Calculated properties

crystal; space group; system; theory; remark; result; lab value
Zr₂CSe; R3̄m, No. 166; zirconium-site tungsten, 1 in 14; PET-OMAD-S (machine-learned potential); -; ΔE_sub 2.76 eV; -
ordered YSc₀.₅In₀.₅N₂; Pmmm, No. 47; -; RPBE; doubtful: it includes the strain energy of another functional's geometry; E_form -1.04 eV/atom; -
GaAlO₃; R3c, No. 161; aluminum-site germanium, 1 in 8; PBEsol; -; ΔE_sub 5.92 eV; -
YScN2; P4/mmm; (110) surface, 21.3 Å film; HSE06; -; ionization energy 3.77 eV; -
LaRhGe₃(100); I4mm, No. 107; 6.6 Å film; r²SCAN+rVV10; -; electron work function 4.03 eV; -
double perovskite NaBa₂ReO₆; -; -; MACE-MPA-0 (machine-learned potential); -; volume per atom 14.9 Å^3/atom; volume 14.18 Å³/atom (diffraction)
ZrGeSi₄N₈; Pm, No. 6; -; rev-vdW-DF2; -; effective mass of electrons 0.76 mₑ; -
ordered Ga₀.₅Al₀.₅P₀.₅Sb₀.₅(112̄0); R3m, No. 160; 8.3 Å film; PBEsol; -; electron affinity χ 4.17 eV; -
FeB₂(100); Pnma, No. 62; 7.2 Å film; r2SCAN; -; electron work function 5.21 eV; -
GeSn3Si2N8; Pm; -; HSE06@PBE; -; theoretical bandgap 2.66 eV; -
ordered Cs₀.₅K₁.₅SeS₂; Cm, No. 8; -; PBEsol; -; "average Se nearest-neighbor distance 2.251 Å; average S nearest-neighbor distance 2.251 Å"; -
ordered Sn₀.₅Ge₀.₅SSe; C2/m, No. 12; -; GLLB-SC; -; effective mass of electrons 0.46 mₑ; -
ScIn₃O₆; R3, No. 146; scandium-site zirconium, 1 in 4; LDA; -; "cell parameter a 5.447 Å; lattice parameter c 14.40 Å; mean dopant-site bond length (CN = 6) 2.104 Å; volume change per atom 1.393 %"; -
ordered LiBr₀.₇₅Cl₀.₂₅; Pm3̄m, No. 221; -; PET-MAD-S 1.6 (machine-learned potential); -; volume per atom 19.5 Å^3/atom; -
PdNiBi₂(112̄0); P3̄m1, No. 164; 4.2 Å film; PBE; doubtful: it includes the strain energy of another functional's geometry; specific surface energy 0.62 J m-2; -
TaReS₄; Pm, No. 6; 2D form, 2 layers; PBE+D3(BJ); doubtful; electron affinity χ 4.46 eV; -